Au2GeSiS4 [Fmm2] | DFT (LDA) | calculated bandgap energy 0.87 eV
TaNb₂Al [No. 123] | DFT-HSE06 | calculated bandgap energy 0.00 eV
Ca₂ScTaO₆ [No. 148] | M11 | calculated bandgap energy 10.98 eV
MgSiAs2 [Pna21] | DFT-r2SCAN | calculated bandgap energy 1.77 eV; vs experiment: MgSiAs2 (I-42d): band gap = 1.83 eV
TaNi [No. 123], constrained to the TaPd lattice | DFT-PBEsol | calculated bandgap energy 0.00 eV
ordered BeS₀.₅Se₀.₅ [No. 115], under an applied pressure of 8 GPa | GLLB-SC | calculated bandgap energy 3.79 eV
ordered Ba₀.₈Ca₀.₂Se [No. 166] | DFT-HSE06 | calculated bandgap energy 2.66 eV
Y₂O₂Te [No. 139], (110) plane strained biaxially by -0.8% | B3PW91 | calculated bandgap energy 2.17 eV